DFT results

1. K₂Te (Fm3̄m): B3PW91 computed smallest direct gap 3.703 eV
2. La2Y2Lu2O9 (P3m1), +2.4% uniaxial strain along [0001], other dimensions held: HSEsol computed smallest direct gap 5.243 eV
3. ordered Mg₀.₂₅Cd₀.₂₅Zn₀.₅Se (Cm): HSE06@PBE computed smallest direct gap 2.256 eV
4. SnSb2Te4, sheet, -1.5% biaxial strain in its plane: DFT-r2SCAN computed smallest direct gap 0.841 eV
5. Bi₂OSr₄ (I4/mmm): HSE06@PBE computed smallest direct gap 1.706 eV
6. ordered Sn₀.₂₅Si₀.₇₅O₂ (R3m), under 1.5 GPa pressure: rVV10 computed smallest direct gap 2.950 eV
7. GeO₄Zr (R3̄m): HSE06@PBE computed smallest direct gap 3.641 eV
8. NbO₆ScSr₂ (Amm2), under biaxial strain of +3% in the (010) plane, other dimensions fixed: HSEsol computed smallest direct gap 3.495 eV
9. GaAlN2 (P3m1), +2% uniaxial strain along [0001], other dimensions held: HSE06@PBE computed smallest direct gap 3.825 eV
10. CeO₆Th₂ (Immm), uniaxial [001] strain of -1.6%: r2SCANh computed smallest direct gap 3.113 eV
11. TiSi3O8 (P3m1): DFT-HSE06 computed smallest direct gap 6.205 eV
12. Ba2TiSnO6 (Pmm2), +2.4% biaxial strain in the (100) plane: GLLB-SC computed smallest direct gap 3.673 eV
13. AlN (Fm3̄m), under biaxial strain of -3% in the (001) plane, other dimensions fixed: GW (G₀W₀@LDA) computed smallest direct gap 7.846 eV [experiment: AlN (F-43m): smallest direct gap 5.93 eV (film, spectroscopic ellipsometry)]
14. HgSeTe₂Zn₂ (P3m1): mBJ computed smallest direct gap 0.738 eV
15. rock-salt PbTe, +0.5% equibiaxial strain in (001): PBE0@PBE computed smallest direct gap 1.612 eV [experiment: unstrained PbTe (rocksalt, Fm-3m): smallest direct gap 0.32 eV (300 K, direct)]
16. ZrSSe (P3m1): r2SCAN+rVV10 computed smallest direct gap 1.559 eV
17. Ga₃NP₂, free-standing 2D crystal: DFT-PBE computed smallest direct gap 0.911 eV
18. FRb (Fm3̄m), keeping the CsF lattice: GW (G₀W₀@PBE) computed smallest direct gap 8.052 eV [experiment: unstrained FRb (cubic NaCl, Fm-3m): band gap 10.0 eV]
19. AlPN2 (C2/m): DFT (LDA) computed smallest direct gap 1.659 eV
20. Ba₂F₃Hf₂N₃ (P4̄m2): DFT-PBEsol computed smallest direct gap 2.095 eV
21. α-quartz O₂Si (P3₂21): DFT-PBE computed smallest direct gap 5.968 eV [experiment: O2Si (P42/mnm): optical gap 8.75 eV (single crystal, 290 K, optical absorption threshold)]
22. GeO (P4/nmm): HSEsol computed smallest direct gap 2.631 eV
23. MgCd2ZnS4 (P3m1), +1% uniaxial strain along [1-100]: HSE06@PBE computed smallest direct gap 2.446 eV
24. ordered SnS₁.₂₅Se₀.₇₅ (R3m), +0.8% equibiaxial strain in (0001): DFT-PBE computed smallest direct gap 0.693 eV [experiment: unstrained SnS1.25Se0.75 (alloy, P-3m1): optical gap 1.71 eV (300 K, piezoreflectance)]